Computed values

* Mn5Si3 in P6_3/mcm, #193, -3% isotropic strain within the (0001) plane: r2SCAN volume 10.5 Å³/atom [measured: unstrained Mn5Si3 (P63/mcm): volume = 12.44 Å³/atom (diffraction)]
* ordered AlP0.5As0.5 in R3m, #160, -1.2% isotropic strain within the (0001) plane: PBEsol static dielectric constant 10.9
* Be2PI in P3m1: PBE+D3(BJ) hole mass (harmonic mean over directions) 0.506 m_e, shear modulus (Hill average) 25.68 GPa, Young's modulus (Hill average) 63.72 GPa, elastic constant C11 145.7 GPa, elastic constant C12 43.44 GPa
* GaTe, 2D sheet, biaxially strained in plane by +2.4%: PBE computed band gap 1.09 eV
* ZrMoN2 in P4/mmm, #123: PBEsol density of states within about 0.2 eV of the Fermi level 0.629 states/eV per atom, mean Fermi velocity 5.279 10⁵ m/s, shear modulus (Hill average) 127.0 GPa, Young's modulus (Hill average) 334.7 GPa, elastic constant C11 468.1 GPa, elastic constant C12 329.2 GPa
* AuHO2, sheet, +1.5% uniaxial strain along a shortest lattice vector, other dimensions held: PBE computed band gap 1.28 eV
* BiSbSTe2 in R3m, -1.2% biaxial strain in the (0001) plane: LDA hole mass (harmonic mean over directions) 0.202 m_e
* LiAlO2 in R-3m, #166: LDA volume 9.5 Å³/atom [measured: LiAlO2 (P41212): volume = 10.43 Å³/atom (345 K, diffraction)]
* ordered Ga0.75Al0.25As in P3m1, #156, P = 1 GPa: PBE computed band gap 0.50 eV [measured: Ga0.75Al0.25As (alloy, F-43m): band gap = 1.81 eV (film, 300 K, direct, reflectivity)]
* Ba2TiSnO6 in Amm2, #38, +1.6% strain applied along the [001] axis: PBEsol energy relative to the unstrained cell 1.867 meV/atom, uniaxial stress, positive in tension 2.957 GPa
* PtPdSi2 in P2_1/m, #11, -0.5% strain applied along the [100] axis: PBEsol density of states within about 0.2 eV of the Fermi level 0.235 states/eV per atom, energy relative to the unstrained cell 0.306 meV/atom, uniaxial stress, positive in tension -1.014 GPa
* Fe2CoPt in Amm2: MACE-MPA-0 (machine-learned potential) shear modulus (Hill average) 73.29 GPa, Young's modulus (Hill average) 195.5 GPa
* AlB2 in P6/mmm: r2SCAN (remark: without LO-TO splitting) highest zone-center phonon 1001 cm-1 [measured: highest zone-centre phonon = 980 cm⁻¹ (hexagonal AlB2-type, Raman scattering)]
* γ-TiCu in P4/nmm, #129: WC density of states within about 0.2 eV of the Fermi level 0.596 states/eV per atom, mean Fermi velocity 3.838 10⁵ m/s
* HfCoNi2Si4 in Pm, #6, -2% strain applied along the [100] axis: PBEsol volume 12.8 Å³/atom
* InFeO3 in R32, +1.5% uniaxial strain along [0001]: PBE lattice constant a 5.320 Å, lattice constant c 14.49 Å, density 6.136 g/cm³, mean distance to the nearest neighbour 2.051 Å, shortest distance from Fe to its first shell of neighbours 1.992 Å, longest distance from Fe to its first shell of neighbours 2.153 Å